Simulation summary

Compound  Symmetry  Case  Functional  Remark  Result  measured
cubic perovskite SrSnO<sub>3</sub>  -  -  PBEsol  -  electron effective mass 0.20 m_e  -
Ni1 Pt1 V1  C2/c, monoclinic  +1.2% biaxial strain parallel to (001)  SevenNet-0 (machine-learned potential)  -  energy relative to the unstrained cell 4.013 meV/atom; mean in-plane stress, positive in tension 3.970 GPa  -
Co1 Cu3  P-6m2, hexagonal  -  PBE  -  density of states within about 0.2 eV of the Fermi level 0.665 states/eV per atom; mean Fermi velocity 4.307 10⁵ m/s; spin polarisation near the Fermi level -50.48 %; largest spin moment on one atom 1.702 μB  -
Mo1 S1 Se1  -  isolated sheet, +0.8% in-plane uniaxial strain perpendicular to the shortest lattice vector  HSE06@PBE  doubtful  ionization potential 6.1 eV  -
S5 Sb1 Ta1  Amm2, orthorhombic  -  r²SCAN  doubtful  density of states within about 0.2 eV of the Fermi level 0.182 states/eV per atom  -
Mo1 O6 Te1  P4mm, tetragonal  -  PBEsol  -  bulk modulus 181 GPa  -
S  P3<sub>2</sub>21, trigonal  -  PBE  without LO-TO splitting  highest zone-center phonon 486 cm-1  S (orthorhombic (rhombic), Fddd): highest zone-centre phonon = 473 cm⁻¹ (polycrystal, 300 K, Raman-active Ag internal mode, Raman scattering)
Na1 O6 Sc1 Sn2  C2/m, monoclinic  -  MACE-MPA-0 (machine-learned potential)  -  shear modulus (Hill average) 38.91 GPa; Young's modulus (Hill average) 95.44 GPa; Poisson's ratio (Hill average) 0.227; longitudinal speed of sound in a polycrystal 4.933 km/s; transverse speed of sound in a polycrystal 2.933 km/s; elastic Debye temperature 394.4 K  -
Rh3 Se2 Si2  R-3m, rhombohedral  -  SevenNet-l3i5 (machine-learned potential)  -  lowest optical phonon at the zone centre (negative if imaginary) -124.4 cm⁻¹  -
Mo2 S7 Se1 W2  Pm, monoclinic  -1.5% equibiaxial strain in (001), other strain components zero  MACE-MPA-0+D3(BJ) (machine-learned potential)  -  energy relative to the unstrained cell 8.937 meV/atom; mean in-plane stress, positive in tension -5.528 GPa  -
Mo3 S8 Ta1  Pmm2, orthorhombic  -0.8% [001] uniaxial strain  r2SCAN+D3(BJ)  -  density of states within about 0.4 eV of the Fermi level 0.211 states/eV per atom; energy relative to the unstrained cell 0.839 meV/atom; uniaxial stress, positive in tension -1.709 GPa  -
Hg6Si2O7  C2/m  +2% biaxial strain in the (010) plane  PBEsol  -  lattice constant a 12.08 Å; lattice constant b 7.307 Å; lattice constant c 6.147 Å; density 9.005 g/cm³; mean distance to the nearest neighbour 1.869 Å; shortest distance from Hg to its first shell of neighbours 2.198 Å  Hg6Si2O7 (C2/m): a = 11.725, b = 7.698, c = 5.967 Å (Guinier X-ray powder diffraction, on the paper's own axes); unstrained Hg6Si2O7 (edgarbaileyite, C2/m): density = 9.13 g/cm³ (X-ray density)
Ca3 Ge8 La1  P-4m2, tetragonal  -  PBE  -  formation energy -0.5 eV/atom  -
MgSnN2  P3m1  on the lattice of MgGeN2  r²SCAN  without LO-TO splitting  highest zone-center phonon 783 cm-1  -
Ga1 S1 Sb1 Te2  R3m, rhombohedral  -  PBE+D3(BJ)  doubtful: the cell is unstable against strain in DFT  elastic constant C11 35.43 GPa; elastic constant C12 81.31 GPa; elastic constant C13 27.11 GPa; elastic constant C33 40.70 GPa; elastic constant C44 -47.71 GPa  -
Pd1 Pt1 Si2  Pmn2<sub>1</sub>, orthorhombic  +1.5% [010] uniaxial strain  r²SCAN  -  longest distance from Si to its first shell of neighbours 2.845 Å; mean transverse strain -0.457 %  -
2H-SnS2  P-3m1  -2.4% uniaxial strain along [1-100]  PBE+D3  -  energy relative to the unstrained cell 4.875 meV/atom; uniaxial stress, positive in tension -2.799 GPa  -
Ca1 Cl1 F1  P4/nmm, tetragonal  -1.5% biaxial strain parallel to (001)  optB88-vdW  -  electron effective mass 0.76 m_e  -
Rh  -  -  PBE  -  density of states within about 0.2 eV of the Fermi level 1.363 states/eV per atom; mean Fermi velocity 5.872 10⁵ m/s; shear modulus (Hill average) 153.3 GPa; Young's modulus (Hill average) 383.9 GPa; elastic constant C11 411.9 GPa; elastic constant C12 180.8 GPa  shear modulus = 154.2 GPa (single crystal, Voigt average of elastic constants measured at room temperature), Young's modulus = 379 GPa (fcc, 293 K), C11 = 413 GPa (fcc, 300 K), C12 = 194 GPa (fcc, 300 K)
Ca2 H1 N1  P-3m1, trigonal  -3% [0001] uniaxial strain  GW (G0W0@PBE)  -  theoretical band gap 2.3 eV  -
L12 AuAg<sub>3</sub>  -  -  LAK  -  theoretical band gap 0.0 eV  -
Ba3 O9 Sn2 Zr1  P4/mmm, tetragonal  -  PBEsol  -  lowest optical phonon at the zone centre (negative if imaginary) 74.78 cm⁻¹; mean electronic relative permittivity 4.835; long-wavelength refractive index (mean over directions) 2.199  -
WMo  R-3m  -  PW91  doubtful: it includes the strain energy of another functional's geometry  energy relative to the Cmme structure 390.0 meV/atom  -
O5 Ti1 W1  I4mm, tetragonal  -  LDA+U  -  volume 17 Å³/atom  -